Calculations on CsCd4P3 (space group R-3m) with DFT (PBEsol) yield an average volume per atom of 25.3 A^3/atom.

Calculations on rhombohedral Al5In4Ni6 (space group R3, no. 146) with DFT-LDA (remark: doubtful: it includes the strain energy of another functional's geometry) yield an excess enthalpy over a mechanical mixture of P-3m1 Ni2In3 and P-3m1 Ni2Al3 of 38.20 meV/atom.

Calculations on a neutral missing Ag atom in cubic AgTa3 (space group Pm-3n, no. 223) (32-atom cell, Ag-rich) with DFT (PBEsol) yield a formation energy of 2.53 eV.

Calculations on neutral antisite N on the C sublattice in hexagonal CN2Nb3 (space group P-6m2, no. 187) (24-atom cell) with DFT (PBEsol) yield a near-Fermi-level density of states (DOS, window half-width ≈ 0.4 eV) of 0.359 states/eV per atom.

Calculations on orthorhombic AuBiCuSn (space group Pmm2, no. 25) with vdW-DF yield a bulk modulus K of 53 GPa.

Calculations on a (100) slab of monoclinic As2Ta (space group C2/m, no. 12) (12.3 Å film) with DFT (PBE) yield an average nearest-neighbor distance ⟨dNN⟩ of 2.629 angstrom, a vertical distance between the film's topmost and bottommost nuclei of 10.72 angstrom and a separation of the closest pair of atoms of 2.522 angstrom.

With DFT (PBEsol), we obtain for a (001) slab of monoclinic CrF2 (space group P2_1/c, no. 14) (11.8 Å film) an average nearest-neighbor distance ⟨dNN⟩ of 1.962 angstrom, a vertical distance between the film's topmost and bottommost nuclei of 11.09 angstrom and a separation of the closest pair of atoms of 1.937 angstrom.

With DFT (PBE), we obtain for a (11-20) slab of rhombohedral B2NP (space group R3m, no. 160) (5.8 Å film) (remark: doubtful: it includes the strain energy of another functional's geometry) a surface formation energy of 0.02 J/m².

With PBE+D3(BJ), we obtain for a 2D slab of rhombohedral BiSSbTe2 (space group R3m, no. 160) (1 layer) (remark: doubtful) an ionisation energy of 4.88 eV.

Calculations on the (110) surface of B2 RuAl (space group Pm-3m) (6.4 Å film) with DFT (PBEsol) yield a calculated E_gap of 0.00 eV. In the lab, bulk RuAl (Pm-3m) shows a band gap of 0 eV (metallic, no gap).

With DFT (PBE), we obtain for S-site As in tetragonal ordered CdS0.5Se0.5 (space group P4/mmm, no. 123) (25% As) (remark: doubtful) a near-Fermi-level density of states (DOS, window half-width ≈ 0.4 eV) of 0.311 states/eV per atom.

Calculations on cubic Al4MgO8Zn (space group F-43m, no. 216) with PBE0 yield a calculated E_gap of 7.10 eV.

With PET-OMat-S (machine-learned potential), we obtain for a (110) slab of orthorhombic LaSb2 (space group Cmce, no. 64) (4.4 Å film) a surface formation energy of 0.41 J/m².

With HSE06 hybrid DFT, we obtain for a (110) slab of zinc-blende Si0.5Ge0.5 (space group F-43m, no. 216) (5.9 Å film, hydrogen-capped) an ionisation energy of 5.13 eV.

With DFT (PBEsol), we obtain for monoclinic Pb2Se3Sn4Te3 (space group P2/m, no. 10) a bulk modulus K of 50 GPa.

With PBEsol+D3(BJ), we obtain for a (11-20) slab of rhombohedral ordered In0.8Al0.2As (space group R3m, no. 160) (8.5 Å film) (remark: doubtful: it includes the strain energy of another functional's geometry) a surface formation energy of 0.81 J/m².

Calculations on In-site Ge (next to 1 Ga and 3 S) in trigonal GaIn3S2Se2 (space group P3m1, no. 156) (8.33% Ge) with PBE+D3(BJ) yield an a-axis length of 3.883 angstrom, a c-axis lattice parameter of 16.19 angstrom, an avg. dopant–NN distance (4 neighbors) of 2.478 angstrom and a ΔV_atom/V_atom of -0.247 %.

With HSE06@PBE, we obtain for monoclinic HfO4Sn (space group Cm, no. 8) a calculated widest band gap in the vicinity of the Fermi level of 4.328 eV and a calculated gap between the highest occupied and lowest unoccupied levels of 4.328 eV.

With SevenNet-0 (machine-learned potential), we obtain for Cu-site Fe in tetragonal Al7CuLa2 (space group P4mm, no. 99) (1 in 4) a substitution energy of 0.34 eV.

Calculations on a (010) slab of monoclinic ordered Hf0.5Zr0.5Si (space group P2_1/m, no. 11) (7.6 Å film) with PET-MAD-S 1.6 (machine-learned potential) yield a surface formation energy of 2.01 J/m².

With HSE06@PBE, we obtain for a (10-10) slab of wurtzite CGe (space group P6_3mc, no. 186) (11.2 Å film, hydrogen-capped) an ionisation energy of 4.90 eV.

With DFT (PBEsol), we obtain for rhombohedral Al2NP (space group R3m, no. 160) a bulk modulus K of 111 GPa.

Calculations on Ag substituting for Zn (site 4 of 6) in MgZn3O4 (space group P3m1) (16.7% Ag) with DFT (PBEsol) yield a calculated gap between the highest occupied and lowest unoccupied levels of 0.000 eV.

With SevenNet-l3i5 (machine-learned potential), we obtain for hexagonal ordered Si0.5Ge0.5O2 (space group P6_3mc, no. 186) an enthalpy of formation of -2.14 eV per atom.